With r2SCAN, we obtain for PbGeP$_{2}$ [No. 156] (remark: doubtful: it includes the strain energy of another functional's geometry) a formation energy of 0.06 eV atom⁻¹.
With r2SCAN, we obtain for NbW [No. 221] a formation energy of -0.03 eV atom⁻¹.
Calculations on Mo3ReS4Se4 [P3m1] with r2SCAN (remark: doubtful: it includes the strain energy of another functional's geometry) yield a formation energy of -0.68 eV atom⁻¹.
Calculations on Ca$_{2}$In$_{3}$As$_{3}$ [No. 99] with LDA (remark: doubtful: it includes the strain energy of another functional's geometry) yield a formation energy of -0.51 eV atom⁻¹.
Calculations on Ru$_{2}$SiO [No. 187] with MACE-MPA-0 (machine-learned potential) yield a formation energy of -0.34 eV atom⁻¹.
With PBEsol, we obtain for Li$_{2}$CO$_{3}$ [No. 193] a formation energy of -1.92 eV atom⁻¹. As measured, Li2CO3 (C2/c) has a formation enthalpy of -1200 kJ/mol (thermochemical compilation).
With PET-OMat-S (machine-learned potential), we obtain for Na$_{2}$Au$_{2}$SeTe [No. 99] a formation energy of -0.43 eV atom⁻¹.
Calculations on Eu$_{2}$Cu$_{3}$Si$_{5}$ [No. 72] with PBE+U yield a formation energy of -0.35 eV atom⁻¹.